Calculated properties

HSE06 run on Zn₃SiP₂Se₂ (#115) finished: theoretical smallest direct gap = 1.45 eV, bandgap calculated with spin–orbit coupling (SOC) = 1.37 eV
r2SCAN run on Y₂Zr₃Ru₂ (#15) finished: theoretical E_gap = 0.00 eV
r2SCAN run on LaGdO3 (Pnma) finished: ρ = 7.24 g/cm³, E_coh = 6.96 eV atom⁻¹
r²SCAN+rVV10 run on Bi₉Te (#51) finished: spectral width of the hyperbolic region = 0.00 eV, chroma in the L*a*b* color space = 1, CIE 1976 lightness (L*) = 94, redness (a*) = 0.00, color coordinate b* = -1, lowest plasma energy Ep over electric-field directions = 3.28 eV
r2SCAN run on Fe₃Co₂Al (#164) finished: net magnetization = 1.79 μB/atom
r²SCAN+rVV10 run on B₆Sb (#166) finished: net magnetization = 0.00 μB/atom
r2SCAN run on LiHf3N4 (Pm-3m) finished: polarised reflectance contrast ΔR at 633 nm = 0 points, imaginary part of the interband dielectric function averaged over 800–2500 nm = 0.0, ⟨σ_abs⟩/V over the 700–1350 nm band for a small sphere in H₂O = 34.8 μm² per μm³, ⟨σ_abs⟩/V over the 400–700 nm band for a small sphere in H₂O = 6.0 μm² per μm³
r2SCAN run on CuSc₂AsS₂ (#160) finished: V/N = 18.9 A^3/atom
r²SCAN+rVV10 run on HgIn2S4 (I-4) finished: theoretical smallest direct gap = 1.49 eV [measured: HgIn2S4 (Fd-3m): smallest direct gap = 1.75 eV (optical reflection)]
r²SCAN+rVV10 run on Pb₂Sn₂O₇ (#227) finished: formation energy = -1.51 eV atom⁻¹
r²SCAN+U run on Hf₃V₄O₁₆ (#122) finished: V/N = 12.4 A^3/atom
r²SCAN, Reuss's bound at 300 K run on ordered Hf₀.₅Zr₀.₅Cu (#1) finished: r2SCAN Reuss-averaged bulk modulus at 300 K = 126.2 GPa
r²SCAN, on the structure from r²SCAN, of the electrons alone, at long wavelengths run on LiBO2 (P21/c) finished: r2SCAN refractive index = 1.583, birefringence Δn (r2SCAN) = 0.124
r2SCAN run on Hf₂Mo₂C₃ (#12) finished: spectral width of the hyperbolic region = 0.00 eV, chroma in the L*a*b* color space = 4, CIE 1976 lightness (L*) = 76, redness (a*) = -3, color coordinate b* = 2, lowest plasma energy Ep over electric-field directions = 3.27 eV
r2SCAN run on Pb₃Sb₄O₉ (#161) finished: formation energy = -1.31 eV atom⁻¹
a fit to the RPA's screening (on r²SCAN's bands) run on GeOsS (#31) finished: screening parameter μ = 1.44 Å⁻¹
r²SCAN+rVV10 run on CuAlTeSe (I212121) finished: net magnetization = 0.00 μB/atom
r²SCAN+D4 run on germanium(II) fluoride (GeF₂) (#19), (110) face finished: γ_surf = 0.25 J/m2
r²SCAN+rVV10 run on ordered PbSb₀.₂₅P₀.₇₅ (#147), temperature: 300 finished: lattice thermal conductivity along the most conductive direction at 300 K (BTE, r2SCAN) = 1.28 W m-1 K-1, κL (avg., isotopically pure, 300 K, r2SCAN-BTE) = 1.01 W m-1 K-1, fractional four-phonon contribution to the inverse lifetime of heat-carrying phonons at 300 K from Boltzmann transport theory at the r2SCAN level = 10.8 %, Λ50 at 300 K (phonon BTE, r2SCAN) = 67.1 nm, κ_lat along the a axis at 300 K from the phonon Boltzmann equation in r2SCAN = 1.28 W m-1 K-1, component of the lattice thermal conductivity tensor along b at 300 K (DFT-r2SCAN, BTE) = 1.28 W m-1 K-1
HSE06 run on GaTe (I4/mcm) finished: theoretical smallest direct gap = 0.40 eV [measured: GaTe (P63/mmc): smallest direct gap = 1.45 eV (film, optical transmission)]
r2SCAN run on Na2AgPS4 (P21) finished: formation energy = -0.76 eV atom⁻¹
r2SCAN run on diyttrium trisulfide (Y₂S₃) (#115), (001) face finished: γ_surf = 0.55 J/m2
r²SCAN+D4 run on Pt2Te3 (P63/mmc) finished: formation energy = -0.31 eV atom⁻¹
r²SCAN+rVV10 run on ordered Hg₀.₂₅Zn₀.₇₅Te (#31) finished: V/N = 29.6 A^3/atom